Calculated properties

In experiments on Al2SiO5 (sillimanite, Pnma), the shear modulus is 91.5 GPa (single crystal, 298 K, isotropic average) and the Young's modulus is 236 GPa (single crystal, isotropic average). Calculations on Al2SiO5 [Cmcm] with PET-MAD-S 1.6+D3(BJ) (machine-learned potential) yield a G_H of 130.5 GPa, a VRH Young's modulus of 329.1 GPa and a relative energy vs. the P-1 polymorph of 112.9 meV per atom.
Calculations on Cs₂TlVO₄ [#11] with r2SCAN meta-GGA yield a calculated k-mesh bandgap (can be wider than the actual bandgap, values under 0.1 eV given as 0) of 3.71 eV.
With r2SCAN meta-GGA, we obtain for MgHf2O5 [Cmcm] (-1.6% uniaxial strain along [010]) a volume of 13 Å³ per atom.
Calculations on Pd3Cu [I4/mmm] with MACE-MPA-0 (machine-learned potential) yield a G_H of 49.38 GPa, a VRH Young's modulus of 133.1 GPa, a stiffness matrix element C11 of 175.6 GPa, a stiffness matrix element C12 of 137.4 GPa, a stiffness matrix element C13 of 125.0 GPa and a stiffness matrix element C33 of 185.2 GPa.
With DFT (PBEsol), we obtain for SrY [#65] a mass density of 3.842 g/cc, a nearest-neighbor distance averaged over all atoms of 3.633 Å, an a-axis lattice constant of 4.075 Å, a unit-cell parameter b of 6.017 Å, a cell length c of 6.223 Å and an average Y-site bond length (8 nearest neighbors) of 3.676 Å.
Calculations on MgCdHg₂Te₄ [#25] (uniaxially strained by +0.75% along [001]) with r2SCAN meta-GGA yield a volume of 35 Å³ per atom.
In experiments on Ga0.5In0.5P (CuPt-ordered, R3m) at ambient pressure, the band gap is 1.85 eV (298 K, ordered alloy, smallest gap observed). With HSE06@PBE, we obtain for CuPt-type InGaP₂ (at p = 0.5 GPa) a calculated lowest direct band-gap energy E_dir of 1.491 eV.
Calculations on Zr₂TiVC₄ [#47] with revPBE (remark: doubtful: it includes the strain energy of another functional's geometry) yield an E_form of -0.7 eV per atom.
With r2SCAN meta-GGA, we obtain for GaAl₅P₃As₃ [#156] (+2% biaxial strain parallel to (0001)) (remark: without LO-TO splitting) a maximum zone-center phonon frequency (no LO-TO splitting) of 458 cm^-1.
Experimentally, ThSi (Pnma) has a volume of 24.08 Å³/atom (diffraction). Calculations on FeB-type ThSi with r2SCAN+SOC yield a volume of 24 Å³ per atom.
With PET-OMAD-S (machine-learned potential), we obtain for InAlCO [#156] (+1.2% biaxial strain parallel to (0001)) an elastic strain energy of 2.687 meV per atom and a mean in-plane stress σ_∥ (positive = tensile) of 2.517 GPa.
With DFT (PBE), we obtain for InScN₂ [#156] (at p = 6 GPa) an a-axis lattice constant of 3.525 Å, a cell length c of 5.413 Å, a mass density of 5.354 g/cc, a nearest-neighbor distance averaged over all atoms of 2.100 Å and an average Sc-site bond length (first coordination sphere) of 2.084 Å.
Calculations on Pd8In3Sn [P-6m2] (at 4 GPa) with DFT (PBE) yield a density of electronic states g(E) within roughly 0.4 eV on either side of the Fermi level of 0.387 states/eV per atom.
Calculations on Cu₂SnBi [#187] with PET-OMat-S (machine-learned potential) yield a stiffness matrix element C44 of 35.02 GPa, a Poisson's ratio (Voigt–Reuss–Hill average) of 0.331, a speed of sound (longitudinal, polycrystalline) of 3.456 km/s, a polycrystalline transverse sound velocity of 1.736 km/s and an elastic Debye temperature θ_D of 211.6 K.
As measured, CsI (Pm-3m) has a static permittivity of 6.31 (298 K, at 1.6 kHz). Calculations on CsCl-type CsI with DFT (PBE) yield a static dielectric constant of 9.
Calculations on Ba₂ZrTiO₆ [#225] with DFT (PBE) yield a volume of 14 Å³ per atom.
With revPBE, we obtain for Mg₂MoN₂Cl [#187] a density of electronic states g(E) within roughly 0.2 eV on either side of the Fermi level of 0.491 states/eV per atom.
With WC, we obtain for MgGdCo₄ [#216] (remark: not the ground state) a net spin moment of 1.9 μB per atom.
With PET-MAD-S 1.6 (machine-learned potential), we obtain for CsKPtF6 [F-43m] (+3% uniaxial strain along [111]) a volume of 19 Å³ per atom.
When unstrained SrBi2Ta2O9 (I4/mmm) is measured, the volume is 13.85 Å³/atom (diffraction). Calculations on paraelectric SrBi₂Ta₂O₉ [#139] (-3% biaxial strain parallel to (001)) with r2SCAN meta-GGA yield a volume of 13 Å³ per atom.
As measured, unstrained MnPd (CuAuI type, P4/mmm) has an ordered moment of 4.4 μB (for Mn, 298 K, neutron diffraction). Calculations on B2 MnPd (+1.5% biaxial strain parallel to (001)) with WC (remark: doubtful: the cells may differ in a second way, such as a distortion that only some of them made, so their differences needn't come from the stated change) yield a largest on-site spin moment of 3.761 μB.
Calculations on Ca2WTeO8 [I-4] (-2% biaxial strain in the (100) plane) with MACE-MPA-0 (machine-learned potential) yield a volume of 13 Å³ per atom.
With DFT (PBEsol), we obtain for Fe₃Rh₃AsP₂ [#6] (uniaxially strained by +2.25% along [010]) a net spin moment of 0.7 μB per atom.
Calculations on PbSnCl₄ [#166] (-3.6% biaxial strain parallel to (11-20)) with PBE0@PBE yield a calculated E_gap of 4.5 eV.